Calculated properties

Formula; Space group; Case; Functional; Remark; Result; measured
GaTeSiAs; P3m1, #156; 2D sheet, 3 layers; r2SCAN+D3(BJ); doubtful; theoretical Eg^dir 0.633 eV; -
RhNbO₄; P2/c, #13; (001)-oriented surface, 7.7 Å film; HISS; -; theoretical Eg^dir 3.008 eV; -
ZnP₂; Pna2₁, #33; (100)-oriented surface, 18.4 Å film; HISS; -; theoretical Eg^dir 2.677 eV; bulk ZnP2 (P43212): smallest direct gap = 2.46 eV (at an unstated temperature)
Al₂NP; Pmc2₁, #26; (110)-oriented surface, 9.0 Å film; r2SCAN meta-GGA; -; theoretical Eg^dir 2.286 eV; -
ZnTe; R-3m; -; HISS; -; "theoretical Eg^dir 1.911 eV; harmonic mean of the directional hole effective masses 0.326 m_e"; ZnTe (F-43m): band gap = 2.26 eV, hole mass = 0.6 m_e (300 K)
Mg₂HgZnTe₄; P3m1, #156; (112̄0)-oriented surface, 6.7 Å film; HSE06 hybrid DFT; -; theoretical Eg^dir 2.630 eV; -
Ga3PAs2; C2221; -; WC; -; theoretical Eg^dir 0.795 eV; -
Ba₂PdPH; P2₁/m, #11; (010)-oriented surface, 6.6 Å film; EV93; -; theoretical Eg^dir 0.756 eV; -
MgGaAs; C2; (100) surface, 14.8 Å film; HSE12s; -; theoretical Eg^dir 0.575 eV; -
Ba₃SiCl₂; Immm, #71; (100)-oriented surface, 9.4 Å film; HSEsol; -; theoretical Eg^dir 0.310 eV; -
CaWO₄; P2/c, #13; (010)-oriented surface, 17.3 Å film; HSE12+SOC; -; theoretical Eg^dir 5.725 eV; -
Ca₂Nb₂O₇; C2/m, #12; (110)-oriented surface, 16.4 Å film; r2SCAN+rVV10; -; theoretical Eg^dir 4.262 eV; -
Ag₂BrI; P6₃mc, #186; 2D sheet, 3 layers; PBE0@PBE; -; theoretical Eg^dir 2.722 eV; -
Ga₂I₃; P2₁/c, #14; -; GGA-PBEsol; -; theoretical Eg^dir 1.960 eV; -
La2Ni2O5; P42/m; (101) surface, 8.3 Å film; HSE06 hybrid DFT; -; theoretical Eg^dir 2.566 eV; -
KAsSeO6; P312; (11-20) surface, 4.8 Å film; HSE06 hybrid DFT; -; theoretical Eg^dir 4.773 eV; -
BeZnSe₂; Pmc2₁, #26; -; DFT-LDA; -; theoretical Eg^dir 2.137 eV; -
Cu₂SiS₃; -; (010) slab, about 11 Å thick (on the ordered crystal's own axes); r2SCAN meta-GGA; -; theoretical Eg^dir 0.585 eV; -
Hf₄ZrSe₁₀; C2/m, #12; 2D sheet, 1 layer; r2SCAN+D3(BJ); -; theoretical Eg^dir 1.596 eV; -
Cs₂Cd₂OSe₂; C2/m, #12; (010)-oriented surface, 4.3 Å film; HSE06 hybrid DFT; -; theoretical Eg^dir 2.339 eV; -
Pb₂Sn₂S₃Te; P1̄, #2; (100)-oriented surface, 20.7 Å film; optPBE-vdW; doubtful: the cells may differ in a second way, such as a distortion that only some of them made, so their differences needn't come from the stated change; theoretical Eg^dir 0.338 eV; -
Cs₂CaCdI₆; -; (101̄0) slab, about 7 Å thick, with Br for the outermost I; HSE06 hybrid DFT; -; theoretical Eg^dir 3.871 eV; -
RbSrCl₃; Pnma, #62; -; HSE06 hybrid DFT; -; theoretical Eg^dir 6.632 eV; -
RhTeBr; P3m1, #156; 2D sheet, 1 layer; HISS; -; theoretical Eg^dir 3.159 eV; -